First-principles data

Q: What does HSE06 give for hafnium iron platinum antimonide (Hf2FePtSb2) [I-42d, No. 122]?
A: The computed direct gap E_g,dir is 1.767 eV.

Task: estimate the HSE06 result for B2SbAs [Cm, No. 8].
Answer: computed direct gap E_g,dir 1.278 eV

Q: What does DD-RSH-CAM give for Ag2AsOF5 [Imm2, No. 44] (-2% (001) biaxial strain)?
A: The computed direct gap E_g,dir is 6.450 eV and the median energy of optical excitations is 16.45 eV.

Q: What does MGGAC give for intermetallic LiNbFeSn [F-43m, No. 216]?
A: The computed direct gap E_g,dir is 1.464 eV.

Task: estimate the rSCAN result for silver gold gallium selenide (AgAuGa2Se4) [I-4, No. 82] (+2.25% strain applied along the [100] axis).
Answer: computed direct gap E_g,dir 0.188 eV

Q: What does HSE06 give for cesium indium bismuth iodide (Cs2InBiI6) [Fm-3m, No. 225]?
A: The computed direct gap E_g,dir is 0.689 eV.

Q: What does r2SCAN give for BaSrZr2As4O16 [C2/m, No. 12] (shear strain of +2.4% between the [010] and [001] directions)?
A: The computed direct gap E_g,dir is 4.261 eV.

Task: estimate the HSE06 result for potassium niobium oxide [P4mm, No. 99] (shear strain of +3.6% between the [110] and [001] directions).
Answer: computed direct gap E_g,dir 4.407 eV, elastic strain energy 2.726 meV atom⁻¹ and σ_shear 2.779 GPa

Task: estimate the evGW0@r2SCAN result for inverse perovskite Sr3GeO [Pnma, No. 62] (+1.2% strain applied along the [010] axis) (remark: doubtful: the k-mesh, or the interpolation on it, may be too coarse).
Answer: computed direct gap E_g,dir 0.783 eV

Task: estimate the GW (G₀W₀@PBEsol) result for wurtzite aluminium phosphide.
Answer: computed direct gap E_g,dir 3.302 eV
Experimentally, AlP (zincblende, F-43m) has a smallest direct gap of 3.62 eV (300 K, excitonic gap, photoluminescence).

Task: estimate the GW (G₀W₀@r2SCAN) result for indium sesquioxide [C2/m, No. 12] (+1.5% (001) biaxial strain).
Answer: computed direct gap E_g,dir 1.734 eV
In experiments on unstrained In2O3 (bixbyite, Ia-3), the optical gap is 3.71 eV.

Task: estimate the HSE06+D3(BJ) result for C6H9N3S2 [P21, No. 4] (-2.4% (001) biaxial strain).
Answer: computed direct gap E_g,dir 2.826 eV and hole conductivity effective mass (directional harmonic mean) 2.957 m₀

Q: What does r2SCAN give for Cu2ZnGeS2Se2 [P1, No. 1]?
A: The computed direct gap E_g,dir is 0.650 eV.
In experiments on Cu2ZnGeS2Se2 (alloy, I-4), the band gap is 1.69 eV (film, external quantum efficiency edge).

Task: estimate the RS-DDH result for C2N2O6S2 [C2/c] (at 1.5 GPa).
Answer: computed direct gap E_g,dir 6.998 eV

Q: What does LDA give for NbNO2F6 [C2/m] (at 1 GPa)?
A: The computed direct gap E_g,dir is 3.790 eV.

Task: estimate the HSE06@PBE result for Rb3SbBr6 [Fm-3m, No. 225] (at a pressure of 1.5 GPa).
Answer: computed direct gap E_g,dir 3.546 eV

Task: estimate the B3PW91 result for MgAl2GeO6 [P-3m1, No. 164].
Answer: computed direct gap E_g,dir 1.838 eV and median energy of optical excitations 13.08 eV

Task: estimate the evGW0@r2SCAN result for scandium gallium nitride (ScGaN2) [R-3m, No. 166] (in the InGaN2 lattice).
Answer: computed direct gap E_g,dir 3.737 eV

Task: estimate the WC result for calcium acetylide [I4/mmm, No. 139] ((110) biaxial strain, ε_∥ = -3.6%, ε_⊥ = 0).
Answer: computed direct gap E_g,dir 1.983 eV

Q: What does DD-RSH-CAM give for C10H2F4O2S [P-1, No. 2] (at a pressure of 4 GPa)?
A: The computed direct gap E_g,dir is 5.815 eV.

Q: What does B1WC give for gallium aluminum telluride (GaAlTe2) [P-6m2, No. 187]?
A: The computed direct gap E_g,dir is 1.775 eV.

Q: What does HSE06 give for CdPb4S3Se2 [I4/mmm, No. 139] (in the MgPb4S3Se2 lattice)?
A: The computed direct gap E_g,dir is 1.321 eV.

Task: estimate the HSE06@PBE result for magnesium zinc telluride (MgZn3Te4) [P3m1, No. 156].
Answer: computed direct gap E_g,dir 2.208 eV
As measured, MgZn3Te4 (alloy, F-43m) has a band gap of 2.4 eV (UV-vis-NIR transmittance).

Q: What does r2SCAN+D3(BJ) give for RbCaCO3F [P-6m2, No. 187]?
A: The computed direct gap E_g,dir is 4.966 eV.